- alpha-Ti (space group No. 194): PET-OMAD-S (machine-learned potential) volume 16.7 Å³/atom; vs observed: volume = 17.66 Å³/atom (diffraction)